Simulation summary

[r²SCAN+D3(BJ)] phenanthrene (C14H10) (remark: without LO-TO splitting): highest zone-center phonon = 3213 cm⁻¹; vs expt.: highest zone-centre phonon = 3088 cm⁻¹ (295 K, Raman scattering)
[MACE-MPA-0 (machine-learned potential)] CoPt12Pd3 in P4/mmm, tetragonal (remark: without LO-TO splitting): highest zone-center phonon = 191 cm⁻¹
[PBEsol] AgMnTiS4 in Imma, orthorhombic (remark: without LO-TO splitting): highest zone-center phonon = 392 cm⁻¹
[PET-OMAD-S+D3(BJ) (machine-learned potential)] Al2GaSe3 in C2/m, monoclinic (remark: without LO-TO splitting): highest zone-center phonon = 435 cm⁻¹
[LDA] CClN in Pmmn, orthorhombic, at p = 3 GPa (remark: without LO-TO splitting): highest zone-center phonon = 2253 cm⁻¹; vs expt.: CClN (Pmmn) at ambient pressure: highest zone-centre phonon = 2210 cm⁻¹ (polycrystal, 78 K, Raman)
[PBEsol] TiMnCo2 in P4/mmm, tetragonal (remark: without LO-TO splitting): highest zone-center phonon = 304 cm⁻¹
[MACE-MPA-0 (machine-learned potential)] ZrTa3CrN5 in R3m (remark: without LO-TO splitting): highest zone-center phonon = 511 cm⁻¹
[HSE06+D3(BJ)] C18H10Cl2 in P-1 (remark: without LO-TO splitting): highest zone-center phonon = 3236 cm⁻¹
[PBEsol] Fe5Co2Ni in R3m, rhombohedral (remark: without LO-TO splitting): highest zone-center phonon = 289 cm⁻¹
[PBEsol] Au8InSn2 in C2/m, monoclinic (remark: without LO-TO splitting): highest zone-center phonon = 138 cm⁻¹
[PBEsol] InGa2B3As6 in P3m1, trigonal (remark: without LO-TO splitting): highest zone-center phonon = 639 cm⁻¹
[EAM (force field)] W8Pt in I4/mmm (remark: without LO-TO splitting): highest zone-center phonon = 206 cm⁻¹